First-principles data

CaMgSi [F-43m] by DFT-HSE06 → calculated energy gap 1.1 eV [lab value: CaMgSi (Pnma): band gap 0.26 eV (photoemission)]
MnPd2 [P4/mmm] by DFT-r2SCAN → bulk elastic modulus 154 GPa
olivine FeMnO4Si by DFT-r2SCAN → maximum magnetic moment on an individual atom 4.20 Bohr magnetons, spontaneous magnetization 0.00 T, ferromagnetic stabilization energy relative to the lowest competing magnetic order -39 meV per magnetic atom
monoclinic MoOBr2 (molybdenum oxide dibromide) [C2/m, No. 12] by r²SCAN+U+rVV10 → transport spin polarization for the optimal current direction 0.00 %, maximum altermagnetic splitting ΔE_max 0.00 eV, avg. altermagnetic splitting ΔE_avg 0.000 eV